Computed values

At the LDA level, rhombohedral Li4AgF5 in No. 166 shows a calculated lowest direct bandgap of 2.485 eV.
According to GW (G₀W₀@PBE), AlTaO4 in I-4m2 has a calculated lowest direct bandgap of 4.215 eV.
At the HSE06@PBE level, monoclinic CsRbLi4Cl6 in No. 12 shows a calculated lowest direct bandgap of 6.436 eV.
Experiment gives unstrained MgGeO3 (Pbca) an optical gap of 5.68 eV (polycrystal, 295 K, diffuse reflectance). According to PBEsol, rhombohedral magnesium metagermanate in No. 155 (at the lattice parameters of MgSnO3) has a calculated lowest direct bandgap of 1.842 eV.
In experiments on unstrained Si (Fd-3m), the smallest direct gap is 3.5 eV (298 K, at zone centre). According to HSE06@PBE, hexagonal diamond silicon in No. 194 (biaxial ε_∥ = +0.5%, (10-10) plane) has a calculated lowest direct bandgap of 1.610 eV.
In experiments on Ga0.25Al0.75N (alloy, P63mc), the band gap is 5.2 eV (film, doped, 295 K, photoluminescence). At the GW (G₀W₀@PBE) level, tetragonal ordered Ga0.25Al0.75N in No. 115 (biaxial ε_∥ = -3.6%, (110) plane) shows a calculated lowest direct bandgap of 4.583 eV.
At the GW (G₀W₀@PBE) level, tetragonal Hf2PtNiGe2 in No. 115 shows a calculated lowest direct bandgap of 1.106 eV.
At the HSE06@PBE level, RbAlO2 in Fd-3m (+0.8% biaxial strain in the (001) plane) shows a calculated lowest direct bandgap of 5.069 eV.
At the LDA level, ScYAl2O6 in P-3m1 (-3% biaxial strain in the (0001) plane, other dimensions held) shows a calculated lowest direct bandgap of 4.442 eV.
According to rSCAN, tetragonal Na5Sr2As3 in No. 139 has a calculated lowest direct bandgap of 0.801 eV.
According to PBE, CsNaPb2Cl6 in P4/mmm has a calculated lowest direct bandgap of 1.929 eV.
According to PBEsol0, cubic Ba2SnTiO6 in No. 225 has a calculated lowest direct bandgap of 4.930 eV.
Experiment gives Mg0.5Zn0.5O (alloy, P63mc) a band gap of 4.5 eV (film). At the GW (G₀W₀@PBE) level, trigonal ordered Mg0.5Zn0.5O in No. 156 (under uniaxial strain of +2.4% in the [0001] direction) shows a calculated lowest direct bandgap of 3.329 eV.
At the HSE06@PBE level, orthorhombic ZrSi2O6 in No. 21 (at the lattice parameters of GeSi2O6) shows a calculated lowest direct bandgap of 6.449 eV.
At the PBEsol level, orthorhombic LiBiZr2Se6 in No. 25 (under 2 GPa) shows a calculated lowest direct bandgap of 0.755 eV.
In experiments on InSe (rhombohedral, R3m), the smallest direct gap is 1.35 eV. At the PBE+D3(BJ) level, monoclinic indium monoselenide shows a calculated lowest direct bandgap of 1.082 eV.
At the HSE06@PBE level, hexagonal K5AuPSb in No. 186 shows a calculated lowest direct bandgap of 1.421 eV.
In the lab, unstrained BiSCl (SbSI type, Pnma) shows a band gap of 1.89 eV. At the PBE+D3(BJ) level, demicheleite-(Cl) (bismuth sulfochloride) in No. 62 (uniaxial [010] strain of -4.5%, laterally clamped) shows a calculated lowest direct bandgap of 1.994 eV.
Experimentally, unstrained MoTe2 (P63/mmc) has a smallest direct gap of 1.06 eV (spectroscopic ellipsometry). According to GW (G₀W₀@PBE), 2H-MoTe2 in P63/mmc (+1% biaxial strain in the (0001) plane) has a calculated lowest direct bandgap of 1.221 eV.
At the HSE06@PBE level, rhombohedral Cs2FBr in No. 166 (at the lattice parameters of Cs2FCl) shows a calculated lowest direct bandgap of 5.694 eV.
According to PBE, Pb6SeS5 in C2/m (+1.5% biaxial strain in the (010) plane) has a calculated lowest direct bandgap of 0.531 eV.
Experimentally, SiC (F-43m) has a smallest direct gap of 6.0 eV (cubic, 300 K). At the PBE level, 3C-SiC in F-43m shows a calculated lowest direct bandgap of 4.527 eV.
According to PBEsol, cubic ordered Mg0.75Zn0.25O in No. 221 (under 10 GPa) has a calculated lowest direct bandgap of 3.837 eV.
At the HSE06@PBE level, orthorhombic W2MoO9 in No. 65 (biaxial ε_∥ = +3.6%, (001) plane) shows a calculated lowest direct bandgap of 2.302 eV.
At the HSE06@PBE level, trigonal CdZn2S3 in No. 156 (biaxial ε_∥ = -0.8%, (0001) plane) shows a calculated lowest direct bandgap of 2.492 eV.
At the PBE0@PBE level, trigonal In2GaN3 in No. 164 (biaxial ε_∥ = +2.25%, (10-10) plane) shows a calculated lowest direct bandgap of 2.040 eV.
At the vdW-DF level, LiAgGeO3 in Pmm2 shows a calculated lowest direct bandgap of 1.177 eV.
Measurements on In0.5Al0.5P (alloy, F-43m) find a smallest direct gap of 2.61 eV (film, 6e+17 carriers per cm³, p-type cladding layer in laser structure, photoreflectance). According to PBE0@PBE, trigonal ordered In0.5Al0.5P in No. 156 (biaxial ε_∥ = +2%, (11-20) plane) has a calculated lowest direct bandgap of 2.670 eV.
According to HSE06, YAlO3 in R32 (+1.2% uniaxial strain along [1-100]) has a calculated lowest direct bandgap of 5.937 eV.
According to HSE06, monoclinic SnPtS4 in No. 10 has a calculated lowest direct bandgap of 1.724 eV.
At the PBE level, tetragonal InGa2B2P5 in No. 119 (biaxial ε_∥ = +1%, (001) plane) shows a calculated lowest direct bandgap of 0.446 eV.
According to mBJ, trigonal Cd3SSeTe in No. 156 has a calculated lowest direct bandgap of 1.195 eV.